Calculated properties

| formula | space group | case | method | remark | result | experiment |
|---|---|---|---|---|---|---|
| tetragonal Au4NBr | I-4m2 | - | PBEsol | - | E_f 0.6 eV atom⁻¹ | - |
| perovskite potassium magnesium fluoride | - | ε_biax = +2% in the (001) plane | GW (G0W0@LDA) | - | theoretical electronic band gap 11.4 eV | - |
| monoclinic ScSbSe2Te | P2/m | - | PET-MAD-S 1.6+D3(BJ) (machine-learned potential) | - | bulk modulus B 32 GPa | - |
| tetragonal SnPbO2 | P4mm | - | LDA | - | wavenumber of the lowest-lying optical phonon at the Brillouin zone centre (negative if imaginary) 101.4 cm^-1 | - |
| trigonal NiAs2S6 | P-31m | - | PBE | - | E_f 0.2 eV atom⁻¹ | - |
| cubic Ag6AsPO8 | P23 | at p = 4 GPa | PBEsol | - | theoretical electronic band gap 0.0 eV | - |
| LuScTa2O8 | P2 | - | HSE06 | - | theoretical lowest direct band-gap energy E_dir 5.668 eV | - |
| ZnAl2S4 | - | sheet | PBE | - | VBM depth below vacuum 5.0 eV | - |
| gray selenium (Se) | - | ε_biax = -2.4% in the (0001) plane | MACE-MPA-0+D3(BJ) (machine-learned potential) | doubtful: it relaxed to a cell whose proportions differ from the given one's by over 8% | wavenumber of the lowest-lying optical phonon at the Brillouin zone centre (negative if imaginary) 86.94 cm^-1 | - |
| cubic silver (Ag) | Fm-3m | - | PBEsol | - | C44 53.18 GPa | C44 46.1 GPa (A1, single crystal, 298 K, adiabatic) |
| rhombohedral Sc2InGaO6 | R3 | ε_[0001] = -2%, uniaxial | HSE06 | - | theoretical lowest direct band-gap energy E_dir 5.053 eV | - |
| In2GaAl2Sb5 | Cm | -1.5% biaxial strain in the (001) plane | rSCAN | - | directionally averaged hole effective mass (harmonic mean) 0.119 m₀; total energy per atom referenced to zero strain 4.146 meV/atom; average in-plane stress (σxx + σyy)/2 (tensile > 0) -1.386 GPa | - |
| Ti3Cu2Al2 | I4mm | -1.5% biaxial strain in the (001) plane | MACE-MPA-0 (machine-learned potential) | - | total energy per atom referenced to zero strain 3.024 meV/atom; average in-plane stress (σxx + σyy)/2 (tensile > 0) -2.148 GPa | - |
| monoclinic Sn3Ge4Si3 | Cm | - | MACE-MPA-0 (machine-learned potential) | - | Debye temperature (elastic) 261.3 K | - |
| trigonal CoAuAl3 | P3m1 | - | LDA | - | volume 15 Å^3/atom | - |
| LaOI | P4/nmm | - | GW (G0W0@PBE) | - | theoretical electronic band gap 5.4 eV | optical gap 4.82 eV (powder, diffuse reflectance edge) |